First-principles data

Formula	Space group	Case	experimental value	Method	Remark	Result
Br2Mg	R-3m	keeping the MgCl2 lattice	-	HSE06+BSE	-	refractive index at 589 nm with excitons 2.155
Ca3S2Se	Immm	-	-	DFT (r2SCAN)	doubtful	mean electron mass 0.42 electron masses
InB5P3Sb3	P3m1	-	-	DFT (r2SCAN)	-	lowest optical phonon at the zone centre (negative if imaginary) 25.52 cm⁻¹
Be2Zn3CdSe2Te4	C2	+2% uniaxial strain along [100]	-	hybrid DFT (HSE06)	-	calculated band gap 2.1 eV
LiO	Immm	-	LiO (P63/mmc): optical gap = 3.0 eV (powder, 295 K, UV/Vis diffuse reflectance)	hybrid DFT (HSE06)	-	calculated band gap 4.2 eV
Hg7Se6Te	R3m	-	-	DFT (r2SCAN)	-	volume 30 Å³ per atom
Zr2Ru3PtSi3	Amm2	-	-	MACE-MPA-0 (machine-learned potential)	-	energy of formation -0.8 eV per atom
AgO3Ta	R-3c	-	-	DFT-PBEsol	-	elastic constant C33 274.4 GPa; elastic constant C44 77.39 GPa; Poisson's ratio (Hill average) 0.337; longitudinal speed of sound in a polycrystal 5.623 km/s; transverse speed of sound in a polycrystal 2.788 km/s; elastic Debye temperature 407.3 K
CdPbSn2Te4	P2/m	-1.6% axial strain in the [001] direction	-	BEEF-vdW	-	volume 33 Å³ per atom
CdMg4S2Se3	R3m	-	-	DFT (LDA)	-	calculated band gap 2.0 eV
Cu2NiP4PtSr4	Imm2	under biaxial strain of -2% in the (001) plane	-	r2SCAN+SOC	-	volume 20 Å³ per atom
Br4Li2Zn	P-42m	-	-	PBEsol+U+D3(BJ)-ATM	-	elastic Debye temperature 153.9 K